DFT results

When K2GeF6 (Fm-3m) is calculated with DFT-HSE06, the computed smallest direct gap is 8.732 eV. When a nanosheet of GeSSe (Pmm2, orthorhombic) (1L) is calculated with r²SCAN+D3(BJ), the computed smallest direct gap is 0.943 eV. We ran DFT-HSE06 on the (10-10) facet of AgF<sub>2</sub>Rb (R-3m, rhombohedral) (slab thickness = 3.5 Å) and found that its computed smallest direct gap is 4.053 eV. As measured, Cd0.25Zn0.75S (alloy, P63mc) has a band gap of 3.2 eV (film, optical absorption). We ran DFT-PBEsol on the (11-20) surface of CdZn3S4 (R3m) (7.7 Å film) and found that its computed smallest direct gap is 2.254 eV.